Calculated properties

According to MACE-MPA-0 (machine-learned potential), NbZrSi2O8 (P-4m2, No. 115) (remark: without LO-TO splitting) has a highest optical phonon frequency at Γ of 767 cm-1.
At the DFT (PBE) level, GaAlNP (R3m) (at 2.5 GPa) (remark: without LO-TO splitting) shows a highest optical phonon frequency at Γ of 666 cm-1.
At the MACE-MPA-0 (machine-learned potential) level, ordered LuTa0.5Nb0.5O4 (C2, No. 5) (remark: without LO-TO splitting) shows a highest optical phonon frequency at Γ of 789 cm-1.
At the DFT (PBE) level, In2AlSbAs2 (I-4m2, No. 119) (under biaxial strain of -3% in the (001) plane) (remark: without LO-TO splitting) shows a highest optical phonon frequency at Γ of 333 cm-1.
At the DFT (PBEsol) level, ScPb2TaO6 (Amm2, No. 38) ((010) in-plane biaxial strain of +3.6%, no out-of-plane cell relaxation) (remark: without LO-TO splitting) shows a highest optical phonon frequency at Γ of 671 cm-1. In experiments on unstrained ScPb2TaO6 (Fm-3m), the highest zone-centre phonon is 823 cm⁻¹ (single crystal, Raman scattering).
At the DFT (PBEsol) level, LiInTe2 (lithium indium ditelluride) (P3m1, No. 156) ((0001) in-plane biaxial strain of +2.25%, no out-of-plane cell relaxation) (remark: without LO-TO splitting) shows a highest optical phonon frequency at Γ of 341 cm-1.
At the DFT (PBEsol) level, ordered Ta0.5Nb0.5N (Imm2, No. 44) (remark: without LO-TO splitting) shows a highest optical phonon frequency at Γ of 595 cm-1.
At the PET-MAD-S 1.6 (machine-learned potential) level, rutile TiO2 (P42/mnm) (+3% biaxial strain in the (100) plane, other dimensions held) (remark: without LO-TO splitting) shows a highest optical phonon frequency at Γ of 727 cm-1. Experimentally, unstrained TiO2 (rutile, P42/mnm) has a highest zone-centre phonon of 826 cm⁻¹ (Raman-active B2g mode).
According to SevenNet-0 (machine-learned potential), SrRu2As2 (I4/mmm, No. 139) (remark: without LO-TO splitting) has a highest optical phonon frequency at Γ of 217 cm-1.
According to PET-OMAD-S (machine-learned potential), CuPt-ordered In2PAs (R3m) (-0.5% uniaxial strain along [0001]) (remark: without LO-TO splitting) has a highest optical phonon frequency at Γ of 307 cm-1.
At the DFT (PBE) level, h-scandium mononitride (P63/mmc, No. 194) (remark: without LO-TO splitting) shows a highest optical phonon frequency at Γ of 497 cm-1. When ScN (Fm-3m) is measured, the highest zone-centre phonon is 340.7 cm⁻¹ (film, spectroscopic ellipsometry).
According to DFT (PBEsol), Ga2SbAs (P3m1) (remark: without LO-TO splitting) has a highest optical phonon frequency at Γ of 249 cm-1.
At the MACE-MPA-0 (machine-learned potential) level, ZrNbO4 (R-3m, No. 166) (remark: without LO-TO splitting) shows a highest optical phonon frequency at Γ of 505 cm-1.
At the MACE-MPA-0 (machine-learned potential) level, Cd2ZrSiO6 (Fm-3m, No. 225) (remark: without LO-TO splitting) shows a highest optical phonon frequency at Γ of 853 cm-1.
According to rigid-ion Morse (force field), Ca2SnO4 (Pbam) (-1.5% uniaxial strain along [001], other dimensions held) (remark: without LO-TO splitting) has a highest optical phonon frequency at Γ of 734 cm-1.
At the DFT-LDA level, SnCdSSe (R3m, No. 160) (remark: without LO-TO splitting) shows a highest optical phonon frequency at Γ of 195 cm-1.
At the RPBE level, B3 zinc(II) oxide (under biaxial strain of -1% in the (111) plane) (remark: without LO-TO splitting) shows a highest optical phonon frequency at Γ of 350 cm-1. In experiments on ZnO (P63mc), the highest zone-centre phonon is 552 cm⁻¹ (the silent B1 mode, at 10 K, by inelastic neutron scattering, on a single crystal).
According to PET-OMat-S (machine-learned potential), AgAuSn8 (C222) (remark: without LO-TO splitting) has a highest optical phonon frequency at Γ of 132 cm-1.
According to rigid-ion Morse (force field), ordered Ge0.25Si0.75O2 (Immm, No. 71) (remark: without LO-TO splitting) has a highest optical phonon frequency at Γ of 1035 cm-1.
According to DFT (PBE), ordered HgTe0.5S0.5 (P-4m2, No. 115) (at the lattice parameters of Cd2TeS) (remark: without LO-TO splitting) has a highest optical phonon frequency at Γ of 206 cm-1.
According to PET-OMAD-S (machine-learned potential), ordered CuInS0.5Se1.5 (C2, No. 5) (remark: without LO-TO splitting) has a highest optical phonon frequency at Γ of 290 cm-1.
According to r2SCAN meta-GGA, sylvanite (AuAgTe4) (+1.5% axial strain along [010] at fixed cross-section) (remark: without LO-TO splitting) has a highest optical phonon frequency at Γ of 169 cm-1. When unstrained AuAgTe4 (P2/c) is measured, the highest zone-centre phonon is 158 cm⁻¹ (300 K, polarized Raman).
According to DFT (PBE), Pd3CuSn4 (P-3m1, No. 164) (remark: without LO-TO splitting) has a highest optical phonon frequency at Γ of 195 cm-1.
At the PET-OMAD-S (machine-learned potential) level, HfTiN (Pmn21, No. 31) (remark: without LO-TO splitting) shows a highest optical phonon frequency at Γ of 565 cm-1.